First-principles data

* ferroelectric orthorhombic HfO<sub>2</sub>: optPBE-vdW volume per atom 11 Å³ per atom; vs experimental value: HfO2 (P21/c): volume 11.53 Å³/atom (diffraction)
* scheelite-type YVO<sub>4</sub>, -1% uniaxial strain along [001]: PET-OMat-S (machine-learned potential) volume per atom 12 Å³ per atom; vs experimental value: unstrained YVO4 (I41/amd): volume 13.28 Å³/atom (diffraction)
* Sc<sub>4</sub>SnO<sub>8</sub> (space group C2/m, #12): PBEsol volume per atom 13 Å³ per atom
* WAlO<sub>4</sub> (space group Cmmm, #65): HSE03 volume per atom 10 Å³ per atom; vs experimental value: WAlO4 (C2/m): volume 9.78 Å³/atom (diffraction)
* kawazulite (Bi<sub>2</sub>Te<sub>2</sub>Se), -1.5% uniaxial strain along [1-100]: optB86b-vdW volume per atom 32 Å³ per atom
* V<sub>4</sub>C<sub>2</sub>PS (space group P-6m2, #187): r²SCAN volume per atom 11 Å³ per atom
* AlGa<sub>5</sub>N<sub>6</sub> (space group R3, #146): LDA volume per atom 11 Å³ per atom
* LiO (space group P-62m, #189), +3% uniaxial strain along [1-100]: PBEsol volume per atom 8 Å³ per atom; vs experimental value: unstrained LiO (P63/mmc): volume 8.37 Å³/atom (diffraction)
* Ba<sub>2</sub>V<sub>2</sub>Se<sub>2</sub>OF<sub>2</sub> (space group I4/mmm, #139), +1.5% uniaxial strain along [100]: r²SCAN (remark: not the ground state) volume per atom 19 Å³ per atom
* AlB2-type ScB2 (space group P6/mmm): LDA volume per atom 10 Å³ per atom; vs experimental value: volume 10.08 Å³/atom (diffraction)
* Zr<sub>3</sub>C<sub>2</sub>N (space group I4/mmm, #139): optB88-vdW volume per atom 13 Å³ per atom
* B2 PdCu (space group Pm-3m), at 12 GPa: PBEsol volume per atom 12 Å³ per atom; vs experimental value: PdCu (Pm-3m) at ambient pressure: volume 13.34 Å³/atom (diffraction)
* KLaO2 (space group P63/mmc): MACE-MPA-0 (machine-learned potential) volume per atom 19 Å³ per atom; vs experimental value: KLaO2 (R-3m): volume 18.49 Å³/atom (diffraction)
* NbMn<sub>4</sub>Cd (space group F-43m, #216): MS-B86bl (remark: doubtful) volume per atom 13 Å³ per atom
* InNbF<sub>6</sub> (space group Fm-3m, #225): HSE06 volume per atom 26 Å³ per atom
* MgBeGe<sub>2</sub>P<sub>4</sub> (space group I-4, #82), -2.4% biaxial strain in the (001) plane: LDA volume per atom 19 Å³ per atom
* Pt3Al (space group Pm-3m), -0.8% biaxial strain in the (110) plane: LDA volume per atom 14 Å³ per atom
* monoclinic Ba<sub>2</sub>BiSbO<sub>6</sub>, +3% uniaxial strain along [100]: rVV10 volume per atom 17 Å³ per atom; vs experimental value: unstrained Ba2BiSbO6 (C2/m): volume 15.54 Å³/atom (diffraction)
* LaHgHfBi<sub>3</sub> (space group P2<sub>1</sub>/m, #11): r²SCAN volume per atom 29 Å³ per atom
* HfTiMoNi (space group P4mm, #99): vdW-DF3-opt2 volume per atom 16 Å³ per atom
* CdPbN<sub>2</sub> (space group I-42d, #122): WC volume per atom 17 Å³ per atom
* Cd2Zn3S2Se3 (space group Imm2), -0.75% uniaxial strain along [010]: MACE-MPA-0 (machine-learned potential) volume per atom 24 Å³ per atom
* YAuSTe (space group R-3m, #166): BEEF-vdW volume per atom 26 Å³ per atom
* Zr2WMo3N6 (space group P312): LDA volume per atom 10 Å³ per atom